[r2SCAN] CaPtGa2 (space group Cmcm): V/N = 19.1 Å³/atom
[GFN1-xTB (tight binding)] hexagonal diamond (carbon): V/N = 5.6 Å³/atom; vs observed: volume 5.56 Å³/atom (diffraction)